Computed values

HSE06+D3 gives CuHgSeBr (Pmma) a formation enthalpy of -0.36 eV/atom.

r²SCAN+rVV10 gives Y3Nb2CTe3 (P4/mmm) a net magnetization of 0.00 μB/atom.

HSE06 predicts that Co4GeP3 (Pm) has a computed band gap of 0.00 eV.

r2SCAN gives TiAu2 (I4/mmm) (ISPIN = 1) an atomic volume of 16.8 Å³/atom. As measured, TiAu2 (I4/mmm) has a volume of 16.74 Å³/atom (diffraction).

r²SCAN+rVV10 predicts that the (130) face of KLiSc2Te4 (Cmcm) has an ionisation energy of 4.80 eV.

r²SCAN+rVV10 predicts that BeGaAsTe (Pmn21) has a shear modulus of 45 GPa and a Young's modulus of 110 GPa.

r²SCAN+rVV10, against HSE06's band edges gives Ge_As in irarsite (IrAsS) (P213) an acceptor ionisation energy (E_A − E_V) of 0.21 eV, a trap depth of the deepest defect level, relative to the nearest band edge of 0.21 eV, an acceptor-related emission peak energy of 2.15 eV and a classical capture barrier of 15.00 eV.

HSE06 predicts that chalcopyrite CuBSe2 (I-42d) has a computed band gap of 2.36 eV.

r²SCAN+rVV10 predicts that the (110) face of CdBeTe2 (Pna21) has an E_surf of 0.42 J m⁻².

r2SCAN predicts that tetragonal YC2 has a net magnetization of 0.00 μB/atom.

derived from HSE06, and from the study of a defect (r²SCAN, against HSE06's band edges) gives Fe_Ga in CuMgGa2Si3BN8 (Pc) an absolute energy offset of the iron acceptor level from the closer of the valence and conduction band edges of 1.75 eV.

r²SCAN+U+rVV10 predicts that In2W2O7 (P21/c) has a shear modulus of 24 GPa and a Young's modulus of 63 GPa.